Calculated properties

With r2SCAN, we obtain for Cd3SnMgSe5 (R3m) a volume of 23.4 Å³/atom.
Calculations on AlMo3 (Fm-3m) with PBEsol yield a calculated band gap of 0.00 eV. When AlMo3 (Pm-3n) is measured, the band gap is 0 eV (a metal, no gap).
Calculations on CoCu (Amm2) with PBEsol yield a formation energy of 0.11 eV/atom.
With r2SCAN, we obtain for ZrTaSiSn (P3m1) a volume of 20.5 Å³/atom.
Calculations on MoSTe (P6_3mc) with LDA yield a calculated band gap of 0.26 eV.
With PET-MAD-S 1.6 (machine-learned potential), we obtain for Ta4AuC2P (P-6m2) (remark: without LO-TO splitting) a highest zone-center phonon frequency of 618 cm-1.
Calculations on SrRuO3 (Imma) (+2% biaxial strain in the (010) plane) with r2SCAN yield a volume of 12.5 Å³/atom. Measurements on unstrained SrRuO3 (Pnma) find a volume of 12.08 Å³/atom (diffraction).
With GFN1-xTB (tight binding), we obtain for Ga6AlInAs7Sb (Cm) (-1.5% uniaxial strain along [001]) an energy relative to the unstrained cell of 1.303 meV/atom and a uniaxial stress, positive in tension of -1.124 GPa.